Compound; Symmetry; System; experiment; Theory; Remark; Result
Ca₃Cu₂Hg₂P₄; P-3m1; -; -; r²SCAN0; doubtful; computed smallest direct gap 1.599 eV
XeF2; I4/mmm; -; -; TM; -; computed smallest direct gap 3.301 eV
ScAl₂BN₄; P2/m; in the unit cell of GaAl₂BN₄; -; r²SCAN0; -; computed smallest direct gap 4.077 eV
rhombohedral lanthanum gallium oxide; -; -; LaGaO3 (orthorhombic perovskite, Pnma): band gap = 4.4 eV; DFT-HSE06; -; computed smallest direct gap 5.620 eV
C₁₂H₁₂N₂Se₂; P-1; pressure: 3 GPa; -; PBEsol+D3(BJ); -; computed smallest direct gap 1.822 eV
Sr₂Ag₂MgO₂Se₂; I4/mmm; -; -; DFT-HSE06; -; computed smallest direct gap 1.915 eV
LiO₂Br; P4₂/ncm; -; -; RS-DDH; -; computed smallest direct gap 3.774 eV
zinc-blende BeS; F-43m; -1% biaxial strain in the (001) plane; -; DFT-HSE06; -; "computed smallest direct gap 6.808 eV; hole mass (harmonic mean over directions) 0.455 m_e; energy relative to the unstrained cell 1.675 meV/atom; mean in-plane stress, positive in tension -1.887 GPa"
HfTi₃O₈; C2/m; -; -; HSE03; -; computed smallest direct gap 3.129 eV
SiS2; C2/m; -; -; DFT-HSE06; -; computed smallest direct gap 1.773 eV
NaLa2TaO6; P21/c; -1.5% biaxial strain in the (001) plane; -; DFT-r2SCAN; -; computed smallest direct gap 4.676 eV
In₃GaTe₄; -; two-dimensional (2D) nanosheet; -; HSE06@PBE; -; computed smallest direct gap 1.986 eV
MgCd₂Sn₃O₆; P4mm; -; -; DFT-r2SCAN; -; computed smallest direct gap 0.827 eV
In4Ga3P6Sb; R3m; -; -; r²SCAN+rVV10; doubtful: the gap is so narrow that the bands may be crossed or inverted; computed smallest direct gap 0.037 eV
perfluoroethylene (C₂F₄); P2₁/c; -; -; GW (G0W0 from r²SCAN); -; computed smallest direct gap 8.850 eV
MgCd₂SSe₂; P3m1; -; -; r²SCAN0; -; computed smallest direct gap 2.828 eV
Al₃B₂As₅; Imm2; -; -; DFT-PBEsol; -; computed smallest direct gap 0.675 eV
zinc telluride (ZnTe); P6₄22; -3% biaxial (10-10) strain at constant perpendicular cell length; "unstrained ZnTe (F-43m): hole mass = 0.6 m_e (300 K); unstrained ZnTe (cubic, F-43m): band gap = 2.26 eV (300 K)"; DFT-HSE06; -; "computed smallest direct gap 1.456 eV; hole mass (harmonic mean over directions) 0.231 m_e; energy relative to the unstrained cell 20.85 meV/atom; mean in-plane stress, positive in tension -4.418 GPa"
Zr₃Pt₄P₄; I-42m; -; -; HISS; -; "computed smallest direct gap 1.625 eV; hole mass (harmonic mean over directions) 0.296 m_e"
HgPb4S3Se2; I4/mmm; -; -; AM05; -; computed smallest direct gap 0.843 eV
Mg₃Nb₂O₈; C2/m; -; -; DD-RSH-CAM; -; "computed smallest direct gap 7.755 eV; median energy of the optical transitions 11.81 eV"
Li₆PO₅I; F-43m; +1% isotropic strain within the (001) plane; -; DFT-PBEsol; -; computed smallest direct gap 5.223 eV
Cd₂AlNS₂; Cmc2₁; -; -; TPSSh; -; computed smallest direct gap 2.371 eV
zinc-blende SiSn; -; +0.75% isotropic strain within the (111) plane; -; rMS-RPBEl; -; computed smallest direct gap 0.733 eV
α-SrSiO3; C2/c; +1.2% uniaxial strain along [010]; -; DFT-r2SCAN; -; computed smallest direct gap 5.338 eV
rock-salt yttrium(III) nitride; -; +2% strain along the [001] axis, no transverse cell relaxation; unstrained YN (Fm-3m): smallest direct gap = 1.45 eV (powder, optical absorption edge); DFT-HSE06; -; "computed smallest direct gap 1.559 eV; energy relative to the unstrained cell 5.609 meV/atom; uniaxial stress, positive in tension 5.923 GPa"
C6H4Br2S; P21/c; -; -; rVV10; -; computed smallest direct gap 2.495 eV
C10H8BrN3O2; P21/m; -2% biaxial strain in the (001) plane; -; vdW-DF-cx; -; computed smallest direct gap 2.325 eV
PbGe3SSe3; Cm; -; -; HISS; -; computed smallest direct gap 1.111 eV
C₂₆H₁₈N₄Ni; Cmc2₁; pressure: 3 GPa; -; r²SCAN+rVV10; -; computed smallest direct gap 1.321 eV
carbon diselenide (CSe₂); Pbcn; -; -; DD-PBE0; -; computed smallest direct gap 4.225 eV
CsZnCdBO₃Cl₂; R3; pressure: 1.5 GPa; -; DFT (LDA); -; computed smallest direct gap 3.588 eV